Calculated properties

GGA-PBE predicts that RbRu4O8 (I4/m) (+3.6% biaxial strain in the (001) plane, other dimensions held) has an electronic DOS in a window of about ±0.4 eV centered on the Fermi energy of 0.700 states/eV per atom. r2SCAN+rVV10 gives orthorhombic silicon diselenide (ε_biax = -1.5% in the (001) plane) an effective mass of electrons of 0.60 mₑ. r²SCAN predicts that AuCoSn2 (P3m1) (+1.5% biaxial strain in the (0001) plane) has a volume of 19.8 Å³ per atom. Experiment gives unstrained SiC (P3m1) a volume of 10.35 Å³/atom (diffraction). Tersoff (force field) predicts that 14H-silicon carbide (under uniaxial strain of -1.6% in the [11-20] direction) has a volume of 10.0 Å³ per atom. PET-MAD-S 1.6 (machine-learned potential) gives ordered Hg0.8Zn0.2Se (#119) (remark: without LO-TO splitting) a highest Γ-point phonon frequency of 197 1/cm. PET-MAD-S 1.6 (machine-learned potential) predicts that MoSiC2 (P3m1) has a bulk modulus B of 215 GPa. GFN1-xTB (tight binding) predicts that InAuAl2P4 (#25) (under uniaxial strain of -0.8% in the [010] direction) has an energy relative to the unstrained structure of 0.208 meV/atom and a stress along the uniaxial loading direction (positive for tension) of -0.422 GPa. GGA-PBE gives Sm2NiSe4 (Fd-3m) an E_f of -1.48 eV/atom.